Computed values

Task: estimate the PET-OMat-S (machine-learned potential) result for NiNa$_2$O$_2$ in I4/mmm (remark: not the ground state).
Answer: bulk modulus 46 GPa

Q: What does SevenNet-0 (machine-learned potential) give for PbMg$_2$ in Fm$\bar{3}$m?
A: The bulk modulus is 32 GPa.
As measured, PbMg2 (Fm-3m) has a bulk modulus of 38.6 GPa.

Task: estimate the PET-OMAD-S (machine-learned potential) result for wurtzite MgO in P63mc.
Answer: bulk modulus 115 GPa
As measured, MgO (periclase, Fm-3m) has a bulk modulus of 160.3 GPa.

Task: estimate the PET-OMat-S (machine-learned potential) result for VTiHfN$_3$ in P3m1.
Answer: bulk modulus 238 GPa

Task: estimate the PET-OMAD-S+D3(BJ) (machine-learned potential) result for Zn$_2$Cd$_4$S$_3$Se$_3$ in P3m1.
Answer: bulk modulus 63 GPa

Task: estimate the MACE-MPA-0+D3(BJ) (machine-learned potential) result for Sn$_2$ZrBa$_3$O$_9$ in Cmmm.
Answer: bulk modulus 143 GPa

Q: What does GGA-PBE give for ZnMgSe$_2$ in P3m1?
A: The bulk modulus is 50 GPa.

Q: What does GGA-PBE give for cubic AgCs2F6Sc in Fm-3m (on the lattice of Cs2AgGaF6)?
A: The bulk modulus is 56 GPa.

Task: estimate the PET-OMat-S (machine-learned potential) result for YScGa2N4 in P2/m (on the lattice of YScAl2N4).
Answer: bulk modulus 232 GPa

Q: What does GGA-PBE give for PdCoSi in F$\bar{4}$3m?
A: The bulk modulus is 173 GPa.

Q: What does PET-OMat-S+D3(BJ) (machine-learned potential) give for Pt$_2$SnS$_6$ in P$\bar{3}$m1?
A: The bulk modulus is 50 GPa.

Q: What does EAM (force field) give for W3Mo5 in C2/m?
A: The bulk modulus is 291 GPa.

Task: estimate the RPBE result for Bi$_2$AlIn in Pmmm.
Answer: bulk modulus 42 GPa

Q: What does PET-OMat-S (machine-learned potential) give for Al$_3$Co$_3$WTi in P$\bar{4}$m2?
A: The bulk modulus is 155 GPa.

Q: What does LDA give for tetragonal ordered Zr0.5Ti0.5CoP in P-4m2, No. 115?
A: The bulk modulus is 203 GPa.

Task: estimate the MACE-MPA-0 (machine-learned potential) result for monoclinic HfO6SnZn2 in P21/c.
Answer: bulk modulus 177 GPa

Q: What does MACE-MPA-0 (machine-learned potential) give for BiScBa$_2$O$_6$ in P4/mmm?
A: The bulk modulus is 107 GPa.

Task: estimate the PET-OMat-S (machine-learned potential) result for SnO in Fm-3m.
Answer: bulk modulus 100 GPa
In the lab, SnO (P4/nmm) shows a bulk modulus of 35 GPa (powder, energy-dispersive X-ray diffraction under pressure).

Task: estimate the MACE-MPA-0 (machine-learned potential) result for Mg5ZnO6 in Cmmm.
Answer: bulk modulus 153 GPa

Q: What does MACE-MPA-0 (machine-learned potential) give for CuAgCs$_2$O$_2$ in C2/m?
A: The bulk modulus is 18 GPa.

Q: What does PET-MAD-S 1.6 (machine-learned potential) give for Sn$_3$CuAu$_2$ in P6$_3$/mcm?
A: The bulk modulus is 82 GPa.

Q: What does PET-OMAD-S (machine-learned potential) give for HgZnSTe in R3m?
A: The bulk modulus is 53 GPa.

Q: What does GGA-PBEsol give for SnPtInLi in F$\bar{4}$3m?
A: The bulk modulus is 97 GPa.

Task: estimate the PBE+D3(BJ) result for As$_2$SeTe$_2$ in R3m.
Answer: bulk modulus 52 GPa